Task: estimate the r2SCAN result for monoclinic In3BNP3 (Cm).
Answer: calculated band-gap energy 0.00 eV

Q: What does PBEsol give for orthorhombic ZrTa3Si2 (Fmm2) (remark: doubtful)?
A: The isotropically averaged Drude plasma energy is 3.972 eV.

Task: estimate the HISS result for triclinic Rb3LuBr4Cl2 (P-1).
Answer: bulk modulus 13 GPa

Task: estimate the HSEsol result for orthorhombic Ga3AsSb2 (Pmm2).
Answer: calculated smallest direct gap 0.601 eV

Q: What does PBEsol give for tetragonal Sc3CoIn2 (P4/mmm) ((110) in-plane biaxial strain of +1.2%)?
A: The magnetic moment per atom is 0.05 μ_B/atom.

Q: What does HSE06 give for cubic RuRhGaGe (F-43m) (lattice parameters set to RuCoGaGe values)?
A: The density of states N(E) averaged over approximately E_F ± 0.2 eV is 0.124 states/eV per atom.

Q: What does PBEsol give for monoclinic lutetium disilicate (P2_1/c)?
A: The calculated smallest direct gap is 4.781 eV.
In experiments on Lu2Si2O7 (C2/m), the optical gap is 7.15 eV (10 K, exciton peak in synchrotron VUV luminescence excitation).

Task: estimate the revPBE0 result for orthorhombic Ga2AlNP2 (Imm2) ((001) in-plane biaxial strain of -3%).
Answer: calculated smallest direct gap 1.588 eV